MgSO4 [#63]
functional: PBE
volume: 11.5 Å³ per atom
measured: volume = 11.03 Å³/atom (300 K, diffraction)

Zn4HfSiO8 [I-4]
functional: SevenNet-l3i5+D3(BJ) (machine-learned potential)
volume: 12.7 Å³ per atom